Simulation summary

compound & space group & system & theory & remark & highest-frequency Γ mode without LO–TO splitting [cm^-1] & experimental value \\
\hline
tetragonal Tl$_2$CdZnF$_6$ & #123 & at 8 GPa & GGA-PBEsol & without LO-TO splitting & 585 & - \\
LaNi2P2 & I4/mmm & on the lattice of ZrNi2P2 & HSE06 hybrid DFT & without LO-TO splitting & 425 & - \\
WAg2Ni & Pmmm & - & EAM (force field) & without LO-TO splitting & 205 & - \\
VFeO3 & R3 & - & SevenNet-0 (machine-learned potential) & without LO-TO splitting & 461 & - \\
HfNiPb & F-43m & - & r2SCAN meta-GGA & without LO-TO splitting & 214 & - \\
orthorhombic Fe$_2$GaB$_2$ & #65 & - & GGA-PBEsol & without LO-TO splitting & 910 & - \\
Ca2Pt2CoNiP4 & C222 & - & GGA-PBEsol & without LO-TO splitting & 408 & - \\
tetragonal MgAg$_2$SiS$_4$ & #111 & - & GGA-PBEsol & without LO-TO splitting & 487 & - \\
rhombohedral rubidium tantalate & #148 & - & GGA-PBEsol & without LO-TO splitting & 771 & - \\
trigonal Na$_3$ClF$_2$ & #164 & - & GGA-PBEsol & without LO-TO splitting & 318 & - \\
rutile-type zirconium oxide & - & - & HSE06 hybrid DFT & without LO-TO splitting & 787 & ZrO2 (monoclinic, P21/c): highest zone-centre phonon = 753 cm⁻¹ (powder, Raman spectroscopy) \\
CaF2 & Fm-3m & +3.38% shear strain between [110] and [001] & AM05 & without LO-TO splitting & 320 & unstrained CaF2 (fluorite, Fm-3m): highest zone-centre phonon = 320 cm⁻¹ (Raman spectroscopy) \\
alpha-lithia & - & +6.75% shear strain between [001] and [110] & GGA-PBEsol & without LO-TO splitting & 546 & unstrained Li2O (antifluorite, Fm-3m): highest zone-centre phonon = 520 cm⁻¹ (powder, Raman spectroscopy) \\
tetragonal CrPd$_4$ & #87 & - & r2SCAN meta-GGA & not the ground state; without LO-TO splitting & 203 & - \\
monoclinic Y$_2$AlInO$_6$ & #8 & - & r2SCAN meta-GGA & without LO-TO splitting & 730 & - \\
rhombohedral CaZn$_3$SeTe$_3$ & #160 & -1.6% biaxial strain in the (0001) plane & r2SCAN meta-GGA & without LO-TO splitting & 241 & - \\
hexagonal vanadium diboride & - & - & HSE06 hybrid DFT & without LO-TO splitting & 958 & - \\
Zr2TiVN4 & P3m1 & - & GGA-PBEsol & without LO-TO splitting & 673 & - \\
MgCd2AsClI2 & Pm & - & r2SCAN meta-GGA & without LO-TO splitting & 301 & - \\
orthorhombic titanium orthosilicate & #30 & - & SevenNet-0+D3(BJ) (machine-learned potential) & without LO-TO splitting & 850 & - \\
monoclinic KSbTe$_2$ & #15 & - & PET-MAD-S 1.6 (machine-learned potential) & without LO-TO splitting & 165 & - \\
rhombohedral CdIn$_2$SnO$_6$ & #146 & +3% uniaxial strain along [1-100] & r2SCAN+D3(BJ) & without LO-TO splitting & 622 & - \\
rhombohedral CNH$_6$F & #160 & +0.5% biaxial strain in the (0001) plane & r2SCAN+D3(BJ) & without LO-TO splitting & 3137 & - \\
rhombohedral Al$_5$P$_2$As$_2$Bi & #160 & -1.5% biaxial strain in the (0001) plane, other dimensions held & GGA-PBEsol & without LO-TO splitting & 450 & - \\
cubic thallium astatide & #225 & - & r2SCAN meta-GGA & without LO-TO splitting & 42 & - \\
monoclinic PbHgBr$_2$I$_2$ & #12 & - & DFT-LDA & without LO-TO splitting & 131 & - \\
tetragonal Ru$_5$TiSi$_4$ & #123 & - & SevenNet-l3i5 (machine-learned potential) & without LO-TO splitting & 367 & - \\
orthorhombic Sr$_3$AsSb & #59 & - & GGA-PBEsol & without LO-TO splitting & 165 & - \\
tetragonal B$_3$N$_2$As & #119 & - & r2SCAN meta-GGA & without LO-TO splitting & 1009 & - \\
cubic MgY$_3$O & #221 & - & N12 & without LO-TO splitting & 375 & - \\
BeHgZn3S3Te2 & Cm & - & GGA-PBEsol & without LO-TO splitting & 480 & - \\
Mo3TaSe6Te2 & P2/m & - & rVV10 & without LO-TO splitting & 274 & - \\